Calculated properties

| Compound | Symmetry | System | Functional | Remark | Result | expt. |
|---|---|---|---|---|---|---|
| CaCu2GeS4 | I-42m | - | r²SCAN | - | volume per atom 20.4 Å^3/atom | - |
| Al6NAsSb4 | C2, no. 5 | Te incorporated on the Sb sublattice (TeSb) (site 1 of 4), 4.17% Te doping | HSE | - | computed widest band gap in the vicinity of the Fermi level 0.292 eV; computed E_LUMO − E_HOMO 0.000 eV | - |
| Ga3In3P2Sb4 | Cm, no. 8 | Sn incorporated on the In sublattice (SnIn) (site 1 of 3), site fraction 1/9 | r2SCAN+SOC | - | DOS within ~0.4 eV of EF 0.121 states/eV per atom | - |
| Bi2BaO4 | C2/m, no. 12 | - | PBEsol+D3 | - | reciprocal of the direction-averaged inverse hole effective mass 1.472 m_e | - |
| ZnAu3Y4 | P4/mmm, no. 123 | - | GGA-PBEsol | - | heat of formation -0.75 eV atom⁻¹ | - |
| Ba2Se3 | Cmc21 | - | r2SCANh | - | computed widest band gap in the vicinity of the Fermi level 2.201 eV; computed E_LUMO − E_HOMO 2.201 eV | - |
| VY2AsO8 | I-4m2, no. 119 | - | revTPSS | - | heat of formation -2.69 eV atom⁻¹ | - |
| ordered PtGe0.5Si0.5 | Pmc21, no. 26 | - | r2SCAN+SOC | - | heat of formation -0.54 eV atom⁻¹ | - |
| SnZn2Se4 | I-42m, no. 121 | neutral Se monovacancy (VSe), periodic cell with 35 atoms | HSE | - | mean outward relaxation of the nearest neighbours around the defect 0.190 Å; largest host-atom relaxation distance 0.568 Å | - |
| BiSnCa2O6 | R3, no. 146 | neutral Sn-on-Ca antisite (SnCa) (site 1 of 2), periodic cell with 30 atoms | DFT-LDA | doubtful: the average over energy may be far from the value at the Fermi level itself, and can even change the other way | DOS within ~0.4 eV of EF 0.092 states/eV per atom | - |
| YLiPo2 | R-3m, no. 166 | (11-20) facet, 13.1 Å thin film | HSE12 | - | E_vac − E_CBM 3.27 eV | - |
| CdZn3STe3 | Amm2 | - | r²SCAN | - | reciprocal of the direction-averaged inverse hole effective mass 0.258 m_e | - |
| BaZrAs2O8 | C2/m | Ge substituting for As, 1 in 8 | BEEF-vdW | doubtful: it includes the strain energy of another functional's geometry | substitution energy 0.79 eV | - |
| MgPd2Ag | P4/mmm | - | r²SCAN | doubtful: the average over energy may be far from the value at the Fermi level itself, and can even change the other way | DOS within ~0.4 eV of EF 0.305 states/eV per atom | - |
| YAu2In | P63/mmc | - | HSE | - | computed VBM–CBM gap 0.00 eV | - |
| VCdO3 | Pnma, no. 62 | (100) facet, 21.4 Å thin film | BEEF-vdW | - | max. atomic spin moment ms 0.967 μB | - |
| NbTa6 | C2/m, no. 12 | (100) facet, 5.1 Å thin film | GGA-PBEsol | - | DOS within ~0.2 eV of EF 1.180 states/eV per atom | - |
| alpha-MgCl2 | R-3m, no. 166 | two-dimensional crystal, 2 monolayers | DFT-LDA | - | computed Eg (direct) 5.653 eV | bulk MgCl2 (R-3m): band gap 9.2 eV |
| Nb14VPt | P4/mmm | Mo substituting for Nb (site 1 of 5), 1 in 28 | DFT-LDA | doubtful: it includes the strain energy of another functional's geometry | substitution energy -0.23 eV | - |
| Hf2Cu2Sc2AsS7 | Pmc21, no. 26 | distant pair | r²SCAN | doubtful: the cell, or its vacuum, may be too small for this result | pair binding energy (negative = bound) -0.026 eV | - |
| AlCu3Nb2 | P63/mmc, no. 194 | neutral Cu-on-Al antisite (CuAl), periodic cell with 36 atoms | r²SCAN | - | mean outward relaxation of the nearest neighbours around the defect -0.017 Å; largest host-atom relaxation distance 0.023 Å | - |
| Al10As8BiP | P-4, no. 81 | - | MGGAC | - | electron band mass 0.31 m_e | - |
| MgS2 | R-3m, no. 166 | (11-20) facet, 3.9 Å thin film | GGA-PBEsol | - | surface energy γ 0.53 J/m^2 | - |
| SrLaAgSTe2 | Cmcm | - | PET-MAD-S 1.6+D3(BJ) (machine-learned potential) | - | min. optical phonon freq. at Γ (imag. as negative) 51.20 cm⁻¹ | - |
| WMoS2Se2 | - | N substituting for S (next to 2 Mo and 1 W) in a sheet, 1 in 12 | vdW-DF-cx | doubtful | E_vac − E_CBM 5.00 eV | - |
| Ti3Mo2Ni | P4/mmm | neutral Ni vacancy, 24-atom cell | r²SCAN | - | DOS within ~0.4 eV of EF 1.154 states/eV per atom | - |
| SrAlSiH | P3m1 | - | HSE | - | computed VBM–CBM gap 1.13 eV | optical gap 0.63 eV (at an unstated temperature, by optical absorption) |
| Mg2HfO4 | C2/m | (100) surface, 5.3 Å film | GGA-PBEsol | - | surface energy γ 0.77 J/m^2 | - |
| In6NPAs4 | C2, no. 5 | - | HSE | - | computed E_LUMO − E_HOMO 0.128 eV | - |
| ordered Si0.5Ge0.375Sn0.125 | Amm2, no. 38 | - | HSE | - | computed widest band gap in the vicinity of the Fermi level 0.472 eV; computed E_LUMO − E_HOMO 0.472 eV | - |
| AgK4Cl5 | I4, no. 79 | (100) facet, 4.8 Å thin film | r²SCAN | - | E_vac − E_CBM 1.77 eV | - |
| Y2SbTe | P4/mmm | (110) surface, 15.3 Å film | HISS+SOC | doubtful | DOS within ~0.2 eV of EF 0.356 states/eV per atom | - |